First-principles data

PET-OMat-S (machine-learned potential) gives As3 Ga2 In2 P1 (Pm) (-2.4% equibiaxial strain in (001)) a cell volume per atom of 24.9 Å3/atom.
MACE-MPA-0 (machine-learned potential) predicts that Cd1 Hg1 S2 (P-4m2) (-2.25% equibiaxial strain in (001)) has a cell volume per atom of 26.4 Å3/atom.
EAM (force field) predicts that σ-Ta2Al (P42/mnm) (+1% uniaxial strain along [110]) has a cell volume per atom of 18.2 Å3/atom.
PET-OMat-S (machine-learned potential) predicts that HfWMoC2 (R3m) has a cell volume per atom of 12.7 Å3/atom.
DFT (PBE) gives PtCoPd (I4mm) a cell volume per atom of 14.1 Å3/atom.
PET-MAD-S 1.6 (machine-learned potential) predicts that Co4 Nb1 Ti1 (F-43m) (+3% equibiaxial strain in (110)) has a cell volume per atom of 12.6 Å3/atom.
MACE-MPA-0 (machine-learned potential) gives Al2 Ga1 Pt2 (P3m1) a cell volume per atom of 16.3 Å3/atom.
SevenNet-l3i5 (machine-learned potential) gives NbW (Pm-3m) a cell volume per atom of 17.1 Å3/atom.
MACE-MPA-0+D3(BJ) (machine-learned potential) gives Bi3 Sb1 Te6 (R3m) (+1% equibiaxial strain in (0001)) a cell volume per atom of 33.5 Å3/atom.
r2SCAN meta-GGA predicts that ScGaAl2P4 (P4/mmm) (+1% biaxial strain in the (001) plane) has a cell volume per atom of 17.3 Å3/atom.
DFT (PBE) gives auricupride (Cu3Au) a cell volume per atom of 13.5 Å3/atom. Experiment gives it a volume of 13.08 Å³/atom (diffraction).
r2SCAN meta-GGA gives Ta5WN3 (Cm) a cell volume per atom of 13.1 Å3/atom.
CHGNet 0.3.0 (machine-learned potential) gives AgInMo2O8 (I-4) (at 15 GPa) a cell volume per atom of 11.4 Å3/atom.
PET-OMAD-S+D3(BJ) (machine-learned potential) predicts that Zn3CdSn2O8 (Pm) (-1.2% uniaxial strain along [001]) has a cell volume per atom of 11.7 Å3/atom.
MACE-MPA-0 (machine-learned potential) predicts that TaMoN (P4/nmm) has a cell volume per atom of 12.2 Å3/atom. In the lab, it shows a volume of 12.34 Å³/atom (diffraction).
MACE-MPA-0 (machine-learned potential) gives Ga2 In3 Sb5 (R3m) (+0.75% equibiaxial strain in (0001)) a cell volume per atom of 33.9 Å3/atom.
r2SCAN meta-GGA gives B2 Si1 V5 (I4/mcm) ([110] axis strained uniaxially by +3%) a cell volume per atom of 11.3 Å3/atom. Measurements on unstrained B2 Si1 V5 (I4/mcm) find a volume of 11.38 Å³/atom (diffraction).
SevenNet-l3i5 (machine-learned potential) gives Ru2 Si1 (Pnma) a cell volume per atom of 13.3 Å3/atom.
DFT (PBEsol) gives zinc germanium dinitride (R-3m) a cell volume per atom of 9.5 Å3/atom. Experimentally, ZnGeN2 (Pna21) has a volume of 11.40 Å³/atom (diffraction).
SevenNet-l3i5 (machine-learned potential) predicts that TlBi (P4/mmm) (remark: doubtful: it relaxed to a cell whose proportions differ from the given one's by over 8%) has a cell volume per atom of 32.7 Å3/atom.
DFT (PBEsol) gives La1 N4 Y3 (Cmmm) (+1% equibiaxial strain in (001)) a cell volume per atom of 15.5 Å3/atom.
MACE-MPA-0 (machine-learned potential) gives Sc2PdIn (F-43m) a cell volume per atom of 19.5 Å3/atom.
DFT (PBE) predicts that Ni4 Sb12 Tb1 (Im-3) has a cell volume per atom of 23.7 Å3/atom.
PET-OMat-S (machine-learned potential) gives N4 V3 Zr1 (Cmmm) (remark: not the ground state) a cell volume per atom of 9.7 Å3/atom.